crystal, space group, theory, remark, calculated band gap [eV], experimental value
TaZr2ScO8, P-1, HSE06, -, 4.9, -
CuAu-ordered AlInAs2, P-4m2, HSE06, -, 1.5, -
Ge3SiO8, Cmmm, HSE06, -, 4.4, -
SrPt2As2, Pbcn, HSE06, -, 0.6, "SrPt2As2 (incommensurate orthorhombic variant of CaBe2Ge2 type): band gap = 0 eV (a metal, no gap)"
Os2GeSi2, Pbcn, HSE06, -, 1.6, -
AlCuGeSiAs4, I-4, HSE06, -, 1.0, -
NdAsSe, Pnma, HSE06, 4f levels left out, 0.5, -
Be2TeSe, P-4m2, r²SCAN, -, 2.3, -
lead chloride iodide (PbICl), Pnma, HSE06, -, 3.5, -
Hg3LaP3, P63/mmc, r²SCAN, -, 0.0, -
Zn4KAs2P, R-3m, HSE06, -, 0.5, -
Be2Zn3Te5, C2, HSE06, -, 2.8, "Be2Zn3Te5 (alloy, F-43m): smallest direct gap = 2.97 eV (film, doped, 295 K, optical absorption edge)"